Fe₂CoZn (space group P4/mmm, #123)
functional: PBE
remark: without LO-TO splitting
highest optical phonon frequency at Γ: 279 cm^-1

SnPbSeTe (space group Pmn2₁, #31)
functional: TASK
theoretical smallest direct gap: 1.195 eV

FeCoB₂ (space group P2₁/m, #11), uniaxial [001] strain of +4.5%, laterally clamped
functional: PBEsol
remark: doubtful
strain-induced change in total energy: 17.23 meV/atom

SrSnTi₂O₆ (space group Amm2, #38)
functional: MACE-MPA-0 (machine-learned potential)
mean atomic volume: 12.8 A^3/atom

Sn₂SSe (space group Pmn2₁, #31), (010) biaxial strain, ε = +2%
functional: GW (G0W0 from PBE)
theoretical smallest direct gap: 1.312 eV

trigonal Se, (0001) biaxial strain, ε = -1.2%
functional: MACE-MPA-0+D3(BJ) (machine-learned potential)
remark: doubtful: it relaxed to a cell whose proportions differ from the given one's by over 8%
mean atomic volume: 28.3 A^3/atom
experimental value: unstrained Se (P3121): volume = 26.10 Å³/atom (diffraction)

Ba2TiSnO6 (space group P4/mmm)
functional: LDA
mh* (harmonic average over directions): 1.028 m0

GaInO₃ (space group R3m, #160)
functional: HSE06@PBE
theoretical band gap: 1.84 eV
experimental value: GaInO3 (β-Ga2O3 type, C2/m): band gap = 3.3 eV (approximate)

Li2NbAsO6 (space group R-3)
functional: PBE
me*: 0.73 m0

Ag₂GaAlS₄ (space group Ama2, #40)
functional: PET-MAD-S 1.6 (machine-learned potential)
maximum zone-centre vibrational frequency of the computational cell: 447.1 cm^-1
ΔE vs. I-4 order: 103.0 meV/atom

W₄S₅Se₃ (space group Pm, #6), Pm site ordering, fraction of unlike pairs = 25%
functional: GFN1-xTB (tight binding)
mean atomic volume: 17.6 A^3/atom

Cd2Ga2O5 (space group P-3m1), at 4 GPa
functional: PBE0@PBE
theoretical band gap: 2.69 eV

wurtzite AlN, (0001) biaxial strain, ε = +2%
functional: SevenNet-0 (machine-learned potential)
strain-induced change in total energy: 10.50 meV/atom
mean in-plane stress (negative in compression): 7.676 GPa

In₂Mn₂N₃Cl₃ (space group P-6m2, #187)
functional: HSE06
theoretical band gap: 0.00 eV

LiHN₂O₆ (space group R32, #155)
functional: PBE+D3(BJ)
remark: doubtful
N(E) within ~0.2 eV of EF: 0.496 states/eV per atom

GeS2 (space group Ibam)
functional: PET-OMAD-S+D3(BJ) (machine-learned potential)
remark: doubtful: it relaxed to a cell whose proportions differ from the given one's by over 8%
frequency of the lowest Γ-point optical mode (negative values denote imaginary frequencies): 64.89 cm^-1